Calculated properties

compound; space group; system; method; remark; result; expt.
Ag7AsS6; P213; -; OFR2; -; volume 20.1 Å³ per atom; volume = 20.52 Å³/atom (diffraction)
monoclinic GaTe; C2/m; -; HSE06+D3; -; volume 28.5 Å³ per atom; volume = 29.94 Å³/atom (diffraction)
natrotantite (Ta₄Na₂O₁₁); -; -; revTPSS; -; formation energy -2.72 eV per atom; -
Tl2TeBr6; P4/mnc; on the r2SCAN+rVV10 structure; HSE06 with spin-orbit coupling; -; calculated least direct gap 2.60 eV; optical gap = 2.06 eV (optical)
LaCuOTe; P4/nmm; -; optB88-vdW; -; volume 20.6 Å³ per atom; -
rock-salt CsH; Fm-3m; -; rev-vdW-DF2; -; bulk modulus 10 GPa; bulk modulus = 8 GPa (NaCl structure)
monoclinic CuBa₂TeO₆; No. 12; -; B3LYP; it relaxed far from the starting structure; volume 15.2 Å³ per atom; CuBa2TeO6 (I4/m): volume = 13.50 Å³/atom (diffraction)
monoclinic BiRbGeS₄; No. 14; -; r2SCAN+D4; -; volume 27.3 Å³ per atom; volume = 27.41 Å³/atom (153 K, diffraction)